ZnSrC2O6 (space group #148) by r²SCAN+D3(BJ) -> calculated smallest valence-to-conduction band gap at the same k-point 5.457 eV
Ag3AuSe2 (space group R32) by r²SCAN+D4 -> calculated smallest valence-to-conduction band gap at the same k-point 1.533 eV; vs experimental value: Ag3AuSe2 (I4132): band gap 0.9 eV (powder, diffuse reflectance)
NaIrS2 (space group R3m) by GW (G₀W₀@r²SCAN) -> calculated smallest valence-to-conduction band gap at the same k-point 1.878 eV
AlIrOsZr (space group #216) by sX-LDA -> calculated smallest valence-to-conduction band gap at the same k-point 0.370 eV